Calculated properties

Formula & Space group & Case & Method & Remark & Atomic volume [Å3/atom] & experiment \\
\hline
SnIn6ZnN8 & #111 & - & PET-OMat-S (machine-learned potential) & - & 15.6 & - \\
Ag2PbO2 & C2/c & - & DFT (PBEsol) & - & 17.0 & volume = 17.34 Å³/atom (diffraction) \\
SnZn2Se4 & #121 & - & SG4 & - & 24.8 & - \\
YWN3 & Pm & - & DFT (PBEsol) & - & 14.9 & - \\
SnPbMg2Se4 & #25 & - & r2SCAN+rVV10 & - & 24.4 & - \\
TaRu5Si4 & P4/mmm & +1.5% biaxial strain in the (110) plane & hybrid DFT (HSE06) & - & 13.0 & - \\
HgMgSe2 & Pmc21 & - & MS2 & - & 27.6 & - \\
Al3PAsSb & P3m1 & +1.6% biaxial strain in the (11-20) plane & DFT (PBEsol) & - & 24.6 & - \\
ordered Ga0.5Al0.5P & #160 & P = 3 GPa & SevenNet-l3i5 (machine-learned potential) & - & 20.1 & - \\
RhRbNa2Cl6 & #146 & - & PET-OMat-S+D3(BJ) (machine-learned potential) & - & 26.0 & - \\
L12 Fe3Ge & - & - & DFT (r2SCAN) & - & 12.3 & Fe3Ge (P63/mmc): volume = 12.21 Å³/atom (diffraction) \\
GaMo2Ta & #123 & - & PET-OMAD-S (machine-learned potential) & - & 15.6 & - \\
Ga4InN3As2 & #160 & - & DFT (LDA) & - & 16.1 & - \\
Zr2Ge & #129 & - & vdW-DF2 & - & 21.6 & - \\
VSeCl & #11 & - & r2SCAN+D3(BJ) & doubtful: it relaxed to a cell whose proportions differ from the given one's by over 8% & 21.5 & - \\
GaZn2Cu & #123 & - & DFT (PBEsol) & - & 14.0 & - \\
TaHf3Se6Te2 & #10 & - & rev-vdW-DF2 & - & 25.8 & - \\
ZnMg5O6 & #115 & P = 3 GPa & rigid-ion Morse (force field) & - & 14.5 & - \\
Sc3GeSe2 & #71 & [100] axis strained uniaxially by +1.5% & DFT (r2SCAN) & - & 20.8 & - \\
Pd3Au & I4/mmm & - & r2SCAN+SOC & - & 15.5 & - \\
GaIn3Sb4Se4 & #8 & - & DFT (LDA) & - & 30.9 & - \\
BaSrSSe & #160 & - & SevenNet-l3i5 (machine-learned potential) & - & 32.5 & - \\
calcium zirconate & #148 & - & PET-OMat-S (machine-learned potential) & - & 14.0 & CaZrO3 (Pm-3m): volume = 12.99 Å³/atom (diffraction) \\
NiRhY & #74 & - & DFT (PBEsol) & - & 15.9 & - \\
Sr2TeBr2 & R-3m & +1.5% uniaxial strain along [0001] & r2SCAN+D3(BJ) & - & 37.3 & - \\
AuAsO4 & C2/c & - & DFT (r2SCAN) & - & 15.4 & - \\
SnCuAu & #44 & - & DFT (LDA) & doubtful: it relaxed to a cell whose proportions differ from the given one's by over 8% & 18.1 & - \\
Cu3Au-type PbPt3 & - & - & DFT (PBEsol) & - & 16.8 & volume = 16.71 Å³/atom (diffraction) \\
VTiSeTe3 & #156 & - & DFT (LDA) & - & 22.9 & - \\
MgSeF & #12 & - & PBE0-1/3 & - & 19.2 & - \\
ordered GaAs0.5Sb0.5 & #115 & +2.25% isotropic strain within the (001) plane & DFT (PBEsol) & - & 26.1 & - \\
V2GeO & R3m & - & r2SCAN-L & - & 11.5 & - \\